Calculated properties

compound  space group  system  theory  remark  result  measured
orthorhombic KLiTa2O6  #25  -  SevenNet-0+D3(BJ) (machine-learned potential)  -  Hill-averaged shear modulus GH 82.05 GPa; Hill-averaged Young's modulus 211.1 GPa; isotropic Poisson ratio (VRH) 0.286; longitudinal wave velocity of the polycrystalline aggregate 6.451 km/s; transverse elastic wave velocity in the polycrystal 3.531 km/s; Debye temperature from elastic constants 502.2 K  -
tetragonal Au4Al5Ga3  #111  -  DFT (PBEsol)  -  electronic density of states near the Fermi level (within about 0.4 eV) 0.334 states/eV per atom  -
delta2-MoN  -  [0001] axis strained uniaxially by -4.5%  PET-OMAD-S (machine-learned potential)  -  strain energy 35.98 meV per atom; uniaxial stress σ (positive in tension) -26.57 GPa  -
BeNi2O4  Fd-3m  -  PBE+U  -  largest on-site spin moment 1.440 μB  -
orthorhombic Hf2WVO8  #65  -  optB88-vdW  -  net spin moment 0.25 μ_B/atom  -
orthorhombic Sr2SmFeO5  #36  -  PBE+U  -  a 7.780 Å; lattice constant b 13.10 Å; unit cell dimension c 5.879 Å  -
hexagonal Zr6CoAl2  #189  [11-20] axis strained uniaxially by +3%  DFT (PBEsol)  doubtful: the k-mesh, or the interpolation on it, may be too coarse  electronic density of states near the Fermi level (within about 0.2 eV) 1.141 states/eV per atom  -
trigonal MgZnO2  #156  under biaxial strain of +3% in the (0001) plane, other dimensions fixed  DFT (PBEsol)  -  strain energy 19.02 meV per atom; average in-plane normal stress (+ tensile, − compressive) 8.280 GPa  -
Mo3S5Te  -  sheet  DFT (PBEsol)  doubtful  CBM depth below vacuum 3.69 eV  -
cubic MoNiSi  #216  -  PET-OMat-S (machine-learned potential)  -  formation energy from the elements 0.03 eV atom⁻¹  -
cubic RuCoAl2  #225  -  PET-OMat-S (machine-learned potential)  -  formation energy from the elements -0.63 eV atom⁻¹  -
trigonal GaAlN2  #156  +1.5% (0001) biaxial strain  HSE06@PBE  -  calculated energy band gap 3.79 eV  -
Ni2Cu3Al3  C2/m  -  PET-OMat-S (machine-learned potential)  -  softest optical mode frequency at q = 0 (negative if unstable) 68.57 cm^-1  -
Co5PdNi4  P3m1  -  r2SCAN+rVV10  doubtful: it includes the strain energy of another functional's geometry  formation energy from the elements 0.04 eV atom⁻¹  -
hexagonal Sn6SiO8  #186  -  SevenNet-l3i5 (machine-learned potential)  -  formation energy from the elements -1.58 eV atom⁻¹  -
cubic LaAlO3  #221  -  DFT (PBEsol)  -  softest optical mode frequency at q = 0 (negative if unstable) 150.7 cm^-1; ⟨ε∞⟩ 4.844; long-wavelength refractive index n∞ averaged over polarisation directions 2.201; optical anisotropy Δn (ne − no) 0.000  LaAlO3 (phase not stated): electronic permittivity 4, refractive index 4.98 (at 299792 nm, at 1 THz)
3C-SiC  #216  -  DFT-LDA  -  formation energy from the elements -0.27 eV atom⁻¹  formation enthalpy -0.325 eV/atom (3C, 298 K)
monoclinic Zn2SeTe  #3  -  DFT (PBEsol)  -  V/N 22.6 Å³/atom  -
Hf3Fe2Si3  Cmcm  -  DFT (PBE)  -  V/N 15.3 Å³/atom  -
tetragonal Y2SiWO8  #82  -  MACE-MPA-0 (machine-learned potential)  -  V/N 12.1 Å³/atom  -
monoclinic ZrS2  #14  -  DFT (PBE)  -  calculated energy band gap 0.69 eV  ZrS2 (P-3m1): band gap 1.82 eV
SrPbTiSnO6  Pmm2  on the lattice of BaSrTiSnO6  MACE-MPA-0 (machine-learned potential)  without LO-TO splitting  highest optical phonon frequency at Γ 695 cm^-1  -
cubic La3YAl4O12  #229  -  DFT (PBEsol)  -  a 7.496 Å; volumetric mass density 6.351 g cm⁻³; mean distance to the closest neighbouring atom 2.028 Å  -
orthorhombic BN  #42  -3% strain along [010], no Poisson relaxation  PBE0  -  calculated direct band gap 6.654 eV  BN (hexagonal (layered), P63/mmc): smallest direct gap 6.42 eV (film, 300 K, photocurrent excitation spectroscopy)